* rhombohedral ordered MgS0.8Te0.2 (R-3m, no. 166): PET-MAD-S 1.6 (machine-learned potential) volume per atom 19.2 Å^3/atom
* orthorhombic Na2CdSe2 (Ibam, no. 72), constrained to the Na2ZnSe2 lattice: PBE0@PBE theoretical band-gap energy 3.04 eV
* trigonal ordered Mg0.1Cd0.1Zn0.8O (P3m1, no. 156): PBE0@PBE theoretical Eg^dir 2.494 eV
* W2MoTe2SSe3, nanosheet, strained -0.75% along both in-plane axes: PBEsol theoretical Eg^dir 1.419 eV
* WTiRu2O8 (P2/m), -1.5% uniaxial strain along [001]: PET-MAD-S 1.6 (machine-learned potential) volume per atom 10.7 Å^3/atom
* orthorhombic Ti3MoCN (Imm2, no. 44), +3% [010] uniaxial strain, lateral dimensions fixed: r2SCAN electronic density of states near the Fermi level (within about 0.2 eV) 0.431 states/eV per atom, elastic strain energy 12.39 meV per atom, uniaxial stress (+ tensile, − compressive) 9.927 GPa
* tetragonal Ni9GaAl2 (P4/mmm, no. 123), uniaxial strain ε = +2% along [100]: LDA (remark: doubtful) electronic density of states near the Fermi level (within about 0.4 eV) 0.900 states/eV per atom, spin polarization near EF -11.91 %
* rhombohedral Bi3Se4 (R-3m, no. 166), uniaxial strain ε = +1.6% along [1-100]: LDA electronic density of states near the Fermi level (within about 0.2 eV) 0.405 states/eV per atom, uniaxial stress (+ tensile, − compressive) -0.025 GPa
* Hg2STe (P3m1), -2% uniaxial strain along [0001]: Stillinger-Weber (force field) lowest ω_opt(Γ) (< 0 if imaginary) 44.96 cm⁻¹
* monoclinic ordered ZnGa0.5Al1.5O4 (Cm, no. 8): HSE06@PBE theoretical Eg^dir 4.276 eV
* A15 Nb3Ge: TPSS electronic density of states near the Fermi level (within about 0.2 eV) 1.353 states/eV per atom
* B2 W0.5Mo0.5 (Pm-3m, no. 221), initial space group P4/mmm: PET-OMat-S (machine-learned potential) polycrystalline shear modulus in the Voigt-Reuss-Hill approximation 133.7 GPa, Hill Young's modulus EH 344.6 GPa, C11 474.5 GPa, C12 171.6 GPa, C44 122.9 GPa, energy relative to the CsCl-type phase 0.00 meV per atom
* monoclinic ordered Zr0.5Ti2.5CN (C2, no. 5): revTPSS theoretical band-gap energy 0.00 eV
* rutile MgF2 (P4_2/mnm, no. 136), under biaxial strain of +1% in the (001) plane: LDA volume per atom 10.9 Å^3/atom; vs measured: unstrained MgF2 (P42/mnm): volume = 10.88 Å³/atom (diffraction)
* cubic RbMn7O12 (Im-3, no. 204): PBE+U unit-cell parameter a 7.522 Å
* Co2PtSi6 (Immm), -0.75% biaxial strain in the (100) plane: PBEsol unit-cell parameter a 3.840 Å, unit-cell parameter b 5.552 Å, c 11.34 Å, density 6.615 g/cm³, average distance from each atom to its closest neighbor 2.314 Å, shortest bond length from Si to its first coordination sphere 2.288 Å